Computed values

Na2Si2Se5 [Cmcm], -1.5% biaxial strain in the (100) plane | GGA-PBEsol | cell volume per atom 25.9 A^3/atom
Ga1 In3 N8 Sc4 [Pm, No. 6] | r²SCAN | cell volume per atom 11.7 A^3/atom
Li4Rh2CdPb [R3m] | MACE-MPA-0 (machine-learned potential) | cell volume per atom 16.3 A^3/atom
Ba2 Nb1 O6 Ti1 [P4/mmm, No. 123] | SevenNet-0 (machine-learned potential) | cell volume per atom 13.8 A^3/atom
Au1 Sc1 Si1 [P-6m2, No. 187] | r²SCAN | cell volume per atom 17.7 A^3/atom [experiment: volume = 17.42 Å³/atom (diffraction)]
Ga2 La1 Rh3 [P6/mmm, No. 191] | MACE-MPA-0 (machine-learned potential) | cell volume per atom 17.9 A^3/atom
hcp Ir [P63/mmc], -3% biaxial strain in the (11-20) plane | GGA-PBE | cell volume per atom 14.1 A^3/atom [experiment: unstrained Ir (Fm-3m): volume = 14.15 Å³/atom (diffraction)]
B2 N7 Sc5 [R3m, No. 160] | PET-OMat-S (machine-learned potential) | cell volume per atom 12.4 A^3/atom
Bi4S3Te3 [R3m] | LDA | cell volume per atom 28.7 A^3/atom
C1 Si3 [C2, No. 5] | r²SCAN | cell volume per atom 14.9 A^3/atom
bismuth antimonate [P-4m2, No. 115] | PET-OMat-S (machine-learned potential) | cell volume per atom 13.1 A^3/atom [experiment: BiSbO4 (C2/c): volume = 12.86 Å³/atom (293 K, diffraction)]
Al2 Ge2 Ni7 [P-6m2, No. 187] | MACE-MPA-0 (machine-learned potential) | cell volume per atom 12.5 A^3/atom
Pb3NBi [Pm-3m] | WC | cell volume per atom 25.5 A^3/atom
cubic MgPb2TeO6, +1% biaxial strain in the (001) plane | r²SCAN | cell volume per atom 12.8 A^3/atom [experiment: unstrained MgPb2TeO6 (Fm-3m): volume = 12.79 Å³/atom (diffraction)]
In5 N6 Sc1 [P31m, No. 157] | SCAN | cell volume per atom 15.4 A^3/atom
V2OTeI2 [P4mm], at 2 GPa | r²SCAN+rVV10 | cell volume per atom 21.7 A^3/atom
Be1 Se2 Zn1 [P3m1, No. 156] | GGA-PBEsol | cell volume per atom 19.6 A^3/atom
Mg2 S1 Se3 Zn2 [Pm, No. 6] | SevenNet-l3i5 (machine-learned potential) | cell volume per atom 24.4 A^3/atom
vanadium(IV) oxide(R), +1% biaxial strain in the (001) plane | MACE-MPA-0 (machine-learned potential) | cell volume per atom 10.4 A^3/atom [experiment: unstrained VO2 (P42/mnm): volume = 9.77 Å³/atom (diffraction)]
vacancy-ordered double perovskite cesium hexachlorotellurate(IV), at 2 GPa | GGA-PBE | cell volume per atom 30.2 A^3/atom [experiment: Cs2TeCl6 (Fm-3m) at ambient pressure: volume = 31.65 Å³/atom (diffraction)]
rutile GeO2 [P42/mnm], +1.5% biaxial strain in the (001) plane | GGA-PBE | cell volume per atom 10.0 A^3/atom [experiment: unstrained GeO2 (P42/mnm): volume = 9.26 Å³/atom (diffraction)]
ordered MoSe1.2Te0.8 [P3m1, No. 156] | rev-vdW-DF2 | cell volume per atom 22.3 A^3/atom
TaNb5N6 [Pmm2] | GGA-PBE | cell volume per atom 10.9 A^3/atom
wurtzite GaN [P63mc] | r²SCAN | cell volume per atom 11.4 A^3/atom [experiment: volume = 11.52 Å³/atom (diffraction)]
LiCr3O8 [Pnnm], -1% uniaxial strain along [001] | GGA-PBEsol (remark: not the ground state) | cell volume per atom 11.5 A^3/atom
ordered Sn0.375Ge0.375Si0.25 [P3m1, No. 156], at 1.5 GPa | GGA-PBE | cell volume per atom 26.5 A^3/atom
HfZrTi4N6 [C2/m] | r²SCAN | cell volume per atom 10.4 A^3/atom
TiMoCu2 [P4mm] | r²SCAN | cell volume per atom 13.9 A^3/atom
BaSrNi3F10 [C2/m] | PBE+U | cell volume per atom 13.3 A^3/atom
Mo1 O6 Sr2 Zn1 [I4/m, No. 87] | GGA-PBE | cell volume per atom 12.9 A^3/atom [experiment: volume = 12.46 Å³/atom (diffraction)]
Pd1 Si4 Ti2 Zr1 [Pm, No. 6], +1% biaxial strain in the (010) plane | PET-OMat-S (machine-learned potential) | cell volume per atom 15.9 A^3/atom
gallium sesquioxide [R-3, No. 148], -2.4% uniaxial strain along [0001] | GGA-PBEsol | cell volume per atom 10.0 A^3/atom [experiment: unstrained Ga2O3 (C2/m): volume = 10.44 Å³/atom (273 K, diffraction)]